Calculated properties

Calculations on KCdSb(100) (P4/nmm) (14.4 Å thin film) with r2SCAN meta-GGA yield a calculated electronic band gap of 0.7 eV.
With r2SCAN meta-GGA, we obtain for ordered Zr$_{0.5}$Ti$_{0.5}$Si(100) (Pmn2$_1$) (7.4 Å thin film) a calculated electronic band gap of 0.0 eV.
Calculations on a two-dimensional (2D) nanosheet of Mo$_3$SSe$_5$ (Cm) (2L) with HSE06@PBE yield a calculated electronic band gap of 1.6 eV.
With PBE0@PBE, we obtain for LaSi$_2$TaO$_8$(100) (I$\bar{4}$m2) (10.3 Å thin film) a calculated electronic band gap of 5.7 eV.
Calculations on YIn$_2$N$_3$(010) (Immm) (7.2 Å thin film) with PBE0@PBE yield a calculated electronic band gap of 1.9 eV.
Calculations on PdPt$_2$Ni(110) (Pmmm) (6.7 Å thin film) with DFT (PBE) yield a calculated electronic band gap of 0.0 eV.
With DFT (PBE), we obtain for C49 TiSi$_2$(100) (Cmcm) (7.1 Å thin film) a calculated electronic band gap of 0.0 eV. Experimentally, bulk TiSi2 (C49, Cmcm) has a band gap of 0 eV (metallic, no gap).
With DFT (PBE), we obtain for the (100) surface of Zr6CN5 (C2/m) (14.7 Å film) a calculated electronic band gap of 0.0 eV.
With HSEsol, we obtain for In$_4$Ga$_2$Al$_2$Sb$_5$As$_3$ (Pm) (remark: doubtful: the step to a band edge, which was taken from another method's bands, may not hold here) a calculated electronic band gap of 0.0 eV.
Calculations on a two-dimensional (2D) nanosheet of InTe (R3m) (1-layer) with DFT (PBE) yield a calculated electronic band gap of 1.6 eV. Experiment gives InTe (P63/mmc) a band gap of 1.8 eV (film, 2 layers, scanning tunnelling spectroscopy).
With HSE06@PBE, we obtain for beta-Si$_3$N$_4$(0001) (4.4 Å thin film) a calculated electronic band gap of 2.6 eV. Experimentally, bulk Si3N4 (amorphous) has a band gap of 5.0 eV (298 K).
Calculations on SnPb$_2$S$_3$(110) (I4/mmm) (11.9 Å thin film) with DFT (PBE) yield a calculated electronic band gap of 1.2 eV.
Calculations on SnSi2Ge3C6 (Cm) with SCAN yield a calculated electronic band gap of 1.4 eV.
With PBE+D3(BJ), we obtain for zinc-blende CdSe(110) (F$\bar{4}$3m) (10.7 Å thin film) a calculated electronic band gap of 1.3 eV. In experiments on bulk CdSe (zincblende, F-43m), the band gap is 1.71 eV.
Calculations on R-Nb$_2$O$_5$(100) (19.4 Å thin film) with revPBE yield a calculated electronic band gap of 1.3 eV. In experiments on bulk Nb2O5 (amorphous), the band gap is 3.4 eV.
With HSE06@PBE, we obtain for w-BN(10$\bar{1}$0) (13.2 Å thin film) a calculated electronic band gap of 5.3 eV. Measurements on bulk BN (P63/mmc) find an optical gap of 5.96 eV (deep-UV photoluminescence).
Calculations on Ruddlesden-Popper Ba$_2$PbO$_4$ (I4/mmm) with DFT (PBE) yield a calculated electronic band gap of 1.2 eV. When it is measured, the band gap is 1.7 eV (tetragonal, powder).
Calculations on a two-dimensional (2D) nanosheet of SnZrF$_6$ (P2/c) (2L) with PBE0@PBE yield a calculated electronic band gap of 6.0 eV.
Calculations on HfGeSi$_4$N$_8$ (I$\bar{4}$) with HSE06@PBE yield a calculated electronic band gap of 3.9 eV.
With HSE06@PBE, we obtain for YGaAlN$_3$ (Cm) a calculated electronic band gap of 3.7 eV.
With HSE06@PBE, we obtain for Ga$_6$As$_3$PSb$_2$ (P1) a calculated electronic band gap of 1.0 eV.
Calculations on LaAsTe(010) (Pnma) (6.2 Å thin film) with DFT (PBEsol) yield a calculated electronic band gap of 0.0 eV.
Calculations on SrSi$_2$(001) (P4$_3$32) (6.5 Å thin film) with WC yield a calculated electronic band gap of 0.0 eV. Experimentally, bulk SrSi2 (SrSi2 type, P4332) has a band gap of 0.04 eV (thermal gap from carrier density at 180-300 K, Hall carrier density).
Calculations on YSc$_4$AlIn$_2$N$_8$ (Pm) with HSE06 hybrid DFT yield a calculated electronic band gap of 2.0 eV.